Calculated properties

When zirconium iridium nickel silicide (ZrIrNi2Si4) in Pm is calculated with GGA-PBEsol, the formation energy is -0.61 eV per atom.
When the (10-10) face of manganese nickel telluride (MnNiTe2) in P-3m1 (slab thickness = 14.1 Å) is calculated with GGA-PBE, the density of states within about 0.2 eV of the Fermi level is 0.551 states/eV per atom, the spin polarisation near the Fermi level is 17.42 % and the largest spin moment on one atom is 3.816 μB.
When an atomically thin sheet of Hf2SnS5O is calculated with RPBE (remark: doubtful), the electron affinity is 4.91 eV.
We ran SevenNet-0 (machine-learned potential) on hafnium platinum selenide (HfPt3Se8) in P2/m (remark: doubtful: it includes the strain energy of another functional's geometry) and found that its formation energy is -0.60 eV per atom.
We ran r²SCAN on Ga6P5N in P31m and found that its hole mass (harmonic mean over directions) is 0.293 m_e, its shear modulus (Hill average) is 62.46 GPa, its Young's modulus (Hill average) is 154.7 GPa, its highest zone-centre vibration of the computed cell is 552.4 cm⁻¹, its energy of mixing from GaN and GaP in the P63mc structure is 73.31 meV/atom and its Poisson's ratio (Hill average) is 0.238.
We ran PW91 on an atomically thin sheet of HfSnSeSTe2 (remark: doubtful: it includes the strain energy of another functional's geometry) and found that its formation energy is -0.62 eV per atom.
We ran GGA-PBEsol on the point defect Sb_{Ge} (next to 3 Ge and 1 Si) in Ge2Si in C2/m (+0.5% (001) biaxial strain ({311} of the parent cubic lattice), 1 out of 24 replaced) and found that its lattice constant a is 13.24 Å, its lattice constant b is 3.986 Å, its lattice constant c is 5.634 Å, its mean distance from the doped site to its 4 nearest neighbours is 2.625 Å and its change in volume per atom is 1.214 %.
When the (001) surface of rock-salt AgCl in Fm-3m (14.0 Å film) is calculated with GGA-PBE, the ionization potential is 5.53 eV. Measurements on AgCl (Fm-3m) find an ionisation energy of 6 eV (photoemission threshold).
When fluorite-type cobalt disilicide is calculated with GFN1-xTB (tight binding), the bulk modulus is 173 GPa. Experiment gives CoSi2 (Fm-3m) a bulk modulus of 158 GPa (298 K, 660 Å film on Si(100), from fitted C11 and C12, Brillouin scattering).
We ran DFT-LDA on the (010) face of HfTa3 intermetallic in Cmmm (slab thickness = 11.8 Å) (remark: doubtful: it includes the strain energy of another functional's geometry) and found that its surface energy is 2.32 J/m².
When lithium thiogermanate in Cmcm is calculated with rSCAN, the mean electron effective mass is 0.66 electron masses.
We ran GGA-PBE on Al3GaPAs3 in Pm and found that its formation energy is -0.50 eV per atom.
When the (001) face of TiGe2O6 in C2 (slab thickness = 11.7 Å) is calculated with LDA+U, the electron affinity is 4.62 eV.
We ran Stillinger-Weber (force field) on an atomically thin sheet of molybdenum tungsten sulfide (MoW3S8) (remark: doubtful: the cell and its end members may not have kept one structure) and found that its energy of mixing from MoS2 and WS2 as such sheets is 0.053 meV/atom.
When InGa2Al3As5P in Cm is calculated with GGA-PBEsol, the mean distance from As to its 4 nearest neighbours is 2.485 Å and the mean distance from P to its 4 nearest neighbours is 2.393 Å.
When an atomically thin sheet of 2H-tantalum disulfide in P63/mmc (4L) is calculated with GGA-PBE, the work function is 6.03 eV. In the lab, TaS2 (P63/mmc) shows a work function of 5.6 eV.